Crystal; Symmetry; Case; Functional; Remark; Result; observed
LiTlSSe; Cc; -; r2SCANh; -; atomic volume 25.3 A^3/atom; -
Ca2Zn2SeS3; C2; -; GGA-PBEsol; -; "lowest ω_opt(Γ) (< 0 if imaginary) 69.79 cm-1; relative permittivity εr (electronic contribution, averaged over directions) 5.977; mean long-wavelength refractive index 2.445"; -
Nb5Pt; Cmmm; -; WC; -; formation energy -0.25 eV/atom; -
tetragonal magnesium cadmium selenide MgCdSe2; #123; -; r2SCAN meta-GGA; -; lowest ω_opt(Γ) (< 0 if imaginary) 57.93 cm-1; -
hexagonal cadmium nitride Cd3N; #187; -; r2SCAN meta-GGA; -; "electronic DOS in a window of about ±0.2 eV centered on the Fermi energy 0.511 states/eV per atom; average Fermi velocity 4.904 10⁵ m/s"; -
zinc-blende CdSe; -; -1% biaxial strain in the (110) plane; r2SCAN meta-GGA; -; atomic volume 28.6 A^3/atom; unstrained CdSe (P63mc): volume = 28.05 Å³/atom (diffraction)
cubic iron aluminum silicide Fe2AlSi; #225; -; DFT-LDA; -; electronic DOS in a window of about ±0.4 eV centered on the Fermi energy 0.810 states/eV per atom; -
rhombohedral AsCdInS; #160; +1.5% uniaxial strain along [0001]; WC; -; computed band gap 0.00 eV; -
YInO3; Pnma; +1.6% biaxial strain in the (010) plane; optB88-vdW; -; computed band gap 2.77 eV; unstrained YInO3 (P63cm): band gap = 3.8 eV (powder, diffuse reflectance edge)
tetragonal intermetallic Ca2ZnSn; #123; -; HSE12s; without LO-TO splitting; maximum zone-center phonon frequency (no LO-TO splitting) 204 cm-1; -
Ga5Sb3Te3; Pmm2; on the lattice of Al5Sb3Te3; sX-LDA; -; computed lowest direct band-gap energy E_dir 0.359 eV; -
rhombohedral sodium scandium silver chloride NaScAg2Cl6; #146; -; HSE06 hybrid DFT; -; computed band gap 4.38 eV; -
KAuSe2; P4/mbm; -3% biaxial strain in the (100) plane; HISS; -; computed band gap 2.13 eV; -
rhombohedral Li3NbS3Te; #160; -; DSH; -; computed band gap 4.33 eV; -
rhombohedral rhodium indium sulfide Rh3In2S2; #166; -; r2SCAN meta-GGA; -; formation energy -0.63 eV/atom; -
tetragonal copper indium aluminum selenide Cu2InAlSe4; #82; +1.5% biaxial strain in the (001) plane, other dimensions held; HSE06 hybrid DFT; -; lowest ω_opt(Γ) (< 0 if imaginary) 60.55 cm-1; -
tetragonal Ga2S4Sb; #87; +2.4% biaxial strain in the (001) plane; r2SCAN meta-GGA; doubtful: a missing or small moment may come from starting with too little spin, or none; electronic DOS in a window of about ±0.2 eV centered on the Fermi energy 0.691 states/eV per atom; -
trigonal SSe5Zn6; #156; -; GGA-PBEsol; -; atomic volume 21.8 A^3/atom; -
WIr2Ni; I4/mmm; -; DFT-LDA; -; atomic volume 13.4 A^3/atom; -
monoclinic iron cobalt nickel boride Fe4CoNiB4; #12; -; GGA-PBEsol; -; computed band gap 0.00 eV; -
trigonal sodium indium gallium oxide Na3In2GaO6; #162; +1% uniaxial strain along [0001]; GGA-PBEsol; without LO-TO splitting; maximum zone-center phonon frequency (no LO-TO splitting) 504 cm-1; -
orthorhombic niobium molybdenum silicide NbMo2Si6; #21; -; DFT-LDA; -; electronic DOS in a window of about ±0.2 eV centered on the Fermi energy 0.287 states/eV per atom; -
Co2Sn3Pb; Fmm2; -; PET-OMat-S (machine-learned potential); -; formation energy 0.05 eV/atom; -
trigonal scandium aluminum nitride ScAl5N6; #157; -; r2SCAN meta-GGA; -; K0 199 GPa; -